According to HSE06, B4AsP3 in Pmn21 has a formation energy of -0.4 eV atom⁻¹.
According to r2SCAN, Ta₃V₃Ni₁₆Si₇ in Fmm2 has a formation energy of -0.6 eV atom⁻¹.
At the r2SCAN level, AlB2-type ThAl₂ shows a formation energy of -0.5 eV atom⁻¹. When it is measured, the formation enthalpy is -140 kJ/mol (298 K, direct synthesis calorimetry).
According to r2SCAN, BeZnGa₂As₂Te₂ in P222₁ has a formation energy of -0.4 eV atom⁻¹.
At the r2SCAN level, Ta8MoN9 in R3m shows a formation energy of -1.2 eV atom⁻¹.
At the r2SCAN level, YCd₂Ga in Pmma shows a formation energy of -0.3 eV atom⁻¹.
According to HSEsol, Be4BO4N in R3m has a formation energy of -2.6 eV atom⁻¹.
At the r2SCAN level, Ce₄N₃ in Pm3̄m shows a formation energy of -1.4 eV atom⁻¹.
According to r2SCAN, Sc3CO2 in C2/c has a formation energy of -2.6 eV atom⁻¹.
At the r2SCAN level, TiSi₂O₆ in P1̄ shows a formation energy of -3.1 eV atom⁻¹.
At the r2SCAN level, BaSr₂O₃ in Immm shows a formation energy of -2.9 eV atom⁻¹.
According to r2SCAN, ordered Mg₀.₇₅Zn₀.₂₅O in Pm3̄m has a formation energy of -2.6 eV atom⁻¹.
According to r2SCAN, TaNbO₅ in Pnma has a formation energy of -3.0 eV atom⁻¹.
At the r2SCAN level, U₂Pt₂Sn in P4₂/mnm shows a formation energy of -0.8 eV atom⁻¹.
According to r2SCAN, Zr₃Ni₂Zn in P4/mmm has a formation energy of -0.3 eV atom⁻¹.
At the r2SCAN level, Ti₄RuSe₈ in P3̄m1 shows a formation energy of -1.2 eV atom⁻¹.
At the r2SCAN level, CaPd₃Se₄ in Pm3̄n shows a formation energy of -0.8 eV atom⁻¹.
According to r2SCAN, ScPtP in F4̄3m has a formation energy of -1.2 eV atom⁻¹.
At the r2SCAN+rVV10 level, Li₃Pd₄Sc₃Te₁₄ in P3m1 shows a formation energy of -0.8 eV atom⁻¹.
According to r2SCAN, Zn₃BeAl₈O₁₆ in P4̄m2 has a formation energy of -3.0 eV atom⁻¹.
At the r2SCAN level, TlRh₃O₆ in P1̄ shows a formation energy of -0.9 eV atom⁻¹.
At the rev-vdW-DF2 level, CsNbSBr₄ in C2 shows a formation energy of -1.2 eV atom⁻¹.
According to r2SCAN, LiAlMo₂N₄ in Pnnm has a formation energy of -1.0 eV atom⁻¹.
According to r2SCAN, calcite-type strontium carbonate has a formation energy of -2.4 eV atom⁻¹. Experimentally, SrCO3 (Pnma) has a formation enthalpy of -1218.4 kJ/mol (298 K).